Simulation summary

cubic TiZn$_{3}$ in #225; PET-OMat-S (machine-learned potential); volume per atom 15.0 A^3/atom [experimental value: TiZn3 (Pm-3m): volume 15.20 Å³/atom (diffraction)]
face-centered cubic Pt, uniaxial strain ∥ [110]: +3%; GFN1-xTB (tight binding); volume per atom 17.3 A^3/atom [experimental value: unstrained Pt (Fm-3m): volume 15.09 Å³/atom (diffraction)]
tetragonal MgSb$_{2}$ in #140; GGA-PBEsol; volume per atom 24.7 A^3/atom
rock-salt TiC in Fm-3m; MS2; volume per atom 10.1 A^3/atom [experimental value: volume 10.13 Å³/atom (diffraction)]
wurtzite AlN in P63mc, at 2 GPa; GGA-PBE; volume per atom 10.5 A^3/atom [experimental value: AlN (P63mc) at ambient pressure: volume 10.43 Å³/atom (diffraction)]
rhombohedral Y$_{2}$C in #166, uniaxial strain ∥ [0001]: +1.5%; r²SCAN; volume per atom 23.4 A^3/atom [experimental value: unstrained Y2C (R-3m): volume 22.71 Å³/atom (diffraction)]
KH in Fm-3m; GGA-PBEsol; volume per atom 22.0 A^3/atom [experimental value: volume 23.15 Å³/atom (diffraction)]
rock-salt MgO, biaxial ε$_{∥}$ = -1%, (110) plane; GGA-PBEsol; volume per atom 9.2 A^3/atom [experimental value: unstrained MgO (Fm-3m): volume 9.34 Å³/atom (296 K, diffraction)]
tetragonal IrCuGa$_{2}$ in #123; optB88-vdW (remark: doubtful: it relaxed to a cell whose proportions differ from the given one's by over 8%); volume per atom 14.2 A^3/atom
cubic NaSbF$_{6}$ in #225, at 10 gigapascals; GGA-PBE; volume per atom 15.7 A^3/atom [experimental value: NaSbF6 (Fm-3m) at ambient pressure: volume 17.13 Å³/atom (diffraction)]
tetragonal ordered ZnS$_{0.5}$Se$_{0.5}$ in #115, biaxial ε$_{∥}$ = +1.5%, (001) plane; GGA-PBEsol; volume per atom 20.9 A^3/atom
rock-salt SrS in #225; revTPSS; volume per atom 27.6 A^3/atom [experimental value: volume 27.14 Å³/atom (diffraction)]
fcc Al, at 6 gigapascals; PET-OMAD-S (machine-learned potential); volume per atom 15.2 A^3/atom [experimental value: Al (Fm-3m) at ambient pressure: volume 16.60 Å³/atom (diffraction)]
trigonal SrCd$_{2}$Sb$_{2}$ in #164; GGA-PBEsol; volume per atom 29.7 A^3/atom [experimental value: volume 30.04 Å³/atom (diffraction)]
Ca3Ga3SnGe2H3 in R3; PET-OMAD-S (machine-learned potential); volume per atom 17.8 A^3/atom
orthorhombic SiPt in #51; PET-OMat-S (machine-learned potential) (remark: doubtful: it relaxed to a cell whose proportions differ from the given one's by over 8%); volume per atom 15.0 A^3/atom [experimental value: SiPt (Pnma): volume 14.79 Å³/atom (diffraction)]
TiSi2C3 in I-4m2, +1% biaxial strain in the (001) plane; GGA-PBEsol; volume per atom 11.3 A^3/atom
tetragonal LuCu$_{2}$Si$_{2}$ in #139; PET-MAD-S 1.6 (machine-learned potential); volume per atom 15.0 A^3/atom
tetragonal ordered In$_{0.5}$Al$_{0.5}$P in #115, uniaxial strain ∥ [110]: -1.6%; GGA-PBEsol; volume per atom 22.6 A^3/atom
tetragonal ordered Ga$_{0.25}$Al$_{0.75}$N in #121, biaxial ε$_{∥}$ = -3%, (100) plane; GGA-PBEsol; volume per atom 10.4 A^3/atom
WC-type HfS in P-6m2; revTPSS; volume per atom 16.8 A^3/atom
tetragonal MgZn$_{2}$O$_{3}$ in #139, uniaxial strain ∥ [001]: -2.25%; rigid-ion Morse (force field); volume per atom 9.1 A^3/atom
SrSn2Si2 in P-3m1; GGA-PBE; volume per atom 27.3 A^3/atom
CsCl-type YMg; r²SCAN; volume per atom 27.8 A^3/atom [experimental value: volume 27.37 Å³/atom (diffraction)]
B2 CoAl; r²SCAN; volume per atom 11.3 A^3/atom
tetragonal YNi$_{2}$B$_{2}$C in #139; GGA-PBEsol; volume per atom 10.6 A^3/atom
tetragonal ordered Ge$_{0.5}$Si$_{0.5}$C in #115; DFT-LDA; volume per atom 10.7 A^3/atom
defect chalcopyrite CdGa$_{2}$S$_{4}$ in #82, at 1.5 gigapascals; DFT-LDA; volume per atom 20.6 A^3/atom [experimental value: CdGa2S4 (I-4) at ambient pressure: volume 22.37 Å³/atom (diffraction)]
tetragonal TaAs$_{2}$ in #139; MACE-MPA-0 (machine-learned potential); volume per atom 17.0 A^3/atom
monoclinic Ca$_{6}$AsP$_{2}$I$_{3}$ in #12; GGA-PBEsol; volume per atom 29.0 A^3/atom
NbTiMo2 in Cmmm; r²SCAN; volume per atom 16.2 A^3/atom
rock-salt HfN in #225; r²SCAN; volume per atom 11.6 A^3/atom [experimental value: volume 11.53 Å³/atom (diffraction)]